Computed values

WMo, (001) film, about 13 Å thick ({110} on the underlying cubic axes), with Re for the outermost Mo by GGA-PBEsol (remark: doubtful: the average over energy may be far from the value at the Fermi level itself, and can even change the other way) → density of states within about 0.2 eV of the Fermi level 0.712 states/eV per atom
lanthanum aluminum germanide LaAl2Ge2 (space group #164) by GGA-PBE → density of states within about 0.4 eV of the Fermi level 0.367 states/eV per atom
monoclinic aluminium niobate(100), 5.8 Å thick film by GGA-PBEsol → mean distance to the nearest neighbour 1.840 Å, distance between the film's outermost nuclei 4.069 Å, shortest distance between two atoms 1.803 Å
ordered CsCl0.5Br0.5 (space group #123), Se at the Cl position, 1-in-8 replacement by GGA-PBEsol (remark: doubtful: the run may have ended in a false, metastable or unconverged electronic or spin state) → calculated widest gap near the Fermi level 3.579 eV, calculated gap between filled and empty levels 0.000 eV
L11 CoPt(10-10), 6.2 Å thick film by PET-OMat-S (machine-learned potential) → surface energy 1.98 J/m2
Hf2TiCN2 (space group #164), neutral missing Hf atom, relative to the pure elements, supercell of 24 atoms by PET-OMat-S (machine-learned potential) → formation energy 5.22 eV
t-hafnium dioxide(100), 7.1 Å thick film by rev-vdW-DF2 (remark: doubtful: it includes the strain energy of another functional's geometry) → surface energy 1.56 J/m2
ordered W0.5Mo0.5Si2(100) (space group #65), 9.0 Å thick film by GGA-PBE → work function 4.26 eV
Ga3P2N (space group #36) by AM05 (remark: doubtful: it includes the strain energy of another functional's geometry) → energy of mixing from GaN and GaP in the P63mc structure 90.23 meV/atom
Zr2NbCN2(010) (space group #44), 9.0 Å thick film by GGA-PBEsol → surface energy 1.60 J/m2
RbAsF6 (space group R-3), (11-20) surface, 7.6 Å film by DFT-LDA → ionization energy 9.45 eV
molybdenum cobalt boride MoCo2B4 (space group #71) by GGA-PBE → formation energy -0.41 eV/atom
copper zinc oxide CuZnO2 (space group #156), neutral missing Cu atom, 36-atom simulation cell by DFT-LDA → density of states within about 0.4 eV of the Fermi level 0.605 states/eV per atom
TiSi2TaC4 (space group P3m1), P substituting for Si (site 1 of 2), 12.5% P by SCAN → density of states within about 0.4 eV of the Fermi level 0.276 states/eV per atom
wurtzite boron monophosphide(10-10), 11.0 Å thick film by AM05 → ionization energy 4.82 eV
ordered Ge0.5Si0.5C (space group #156), N at the C position (next to 3 Si), 1-in-18 replacement by PBE+D3 (remark: doubtful: it includes the strain energy of another functional's geometry) → substitution energy 0.14 eV
WMoSe4 (space group P-6m2), neutral Mo vacancy, 24-atom cell, from the pure elements by TPSS (remark: doubtful: it includes the strain energy of another functional's geometry) → formation energy 5.13 eV
LiBi2 intermetallic (space group #63) by MACE-MPA-0 (machine-learned potential) → formation energy -0.20 eV/atom
hafnium niobium nitride Hf3NbN4 (space group #221) by RPBE → density of states within about 0.4 eV of the Fermi level 0.409 states/eV per atom
Ti4CN3 (space group Pmmm), neutral C-on-N antisite (site 1 of 2), 32-atom cell, from the pure elements by DFT-LDA → formation energy 2.42 eV
rubidium tin oxide Rb2SnO2 (space group #19) by PBE0@PBE → calculated smallest direct gap 3.780 eV
ordered CaHf0.25Zr0.75Te3 (space group #2) by r²SCAN (remark: doubtful: it includes the strain energy of another functional's geometry) → energy of mixing from CaHfTe3 and CaZrTe3 in the Pnma structure -0.288 meV/atom
ordered Mg0.625Zn0.375S0.75Se0.125Te0.125 (space group #8) by GGA-PBEsol → volume 22.8 Å³/atom
Cu3CdAl8 (space group Cmmm), neutral Al vacancy (next to 6 Al, 1 Cd and 3 Cu), 24-atom cell, from the pure elements by GGA-PBEsol → formation energy 0.83 eV
Ge2N2O (space group Cmc21), (010) surface, 11.7 Å film by GGA-PBEsol → ionization energy 6.67 eV
Pt2GeSi (space group Pmma), (100) surface, 7.3 Å film by DFT-LDA → density of states within about 0.2 eV of the Fermi level 0.273 states/eV per atom
platinum ditelluride(11-20) (space group #164), 8.1 Å thick film by SevenNet-l3i5 (machine-learned potential) → surface energy 0.58 J/m2
YMn2O4 (space group C2/c), Fe substituting for Mn (site 1 of 2), 25% Fe by GGA-PBE (remark: not the ground state) → lattice constant a 8.903 Å, lattice constant b 8.651 Å, lattice constant c 6.319 Å, mean distance from the doped site to its 4 nearest neighbours 2.012 Å, change in volume per atom -1.305 %
SnCuPF (space group #123) by GGA-PBEsol → formation energy -0.66 eV/atom
MgO, (001) film, about 8 Å thick, with Ni for the outermost Mg by r²SCAN → largest spin moment on one atom 1.685 μB
CSi7 (space group #1), neutral missing Si atom (site 6 of 7), -0.75% biaxial strain in the (001) plane of the ordered structure, 32-atom supercell by DFT-LDA → density of states within about 0.4 eV of the Fermi level 0.214 states/eV per atom
3R-tungsten(IV) selenide by GFN1-xTB (tight binding) → volume 18.8 Å³/atom; vs measured: WSe2 (P63/mmc): volume 20.15 Å³/atom (diffraction)